First-principles data

orthorhombic CaMoO$_{3}$ | r²SCAN+U, at 300 K with vibrations | vibrationally corrected r²SCAN+U equilibrium volume at 300 K 12.12 Å3/atom [observed: volume = 11.84 Å³/atom (diffraction)]
Mg₂MnWO₆ (space group R3) | r²SCAN+U, at 300 K with vibrations | vibrationally corrected r²SCAN+U equilibrium volume at 300 K 11.02 Å3/atom
spinel MnFe2O4 (space group Fd-3m) | r²SCAN+U+rVV10, at 300 K with vibrations | vibrationally corrected r²SCAN+U equilibrium volume at 300 K 11.11 Å3/atom [observed: volume = 10.96 Å³/atom (diffraction)]
rhombohedral MgMnF$_{6}$ (magnesium manganese fluoride) (space group R$\bar{3}$) | r²SCAN+U, at 300 K with vibrations | vibrationally corrected r²SCAN+U equilibrium volume at 300 K 12.05 Å3/atom
ilmenite-type MnO$_{3}$Sn | r²SCAN+U, at 300 K with vibrations | vibrationally corrected r²SCAN+U equilibrium volume at 300 K 12.22 Å3/atom [observed: volume = 12.02 Å³/atom (diffraction)]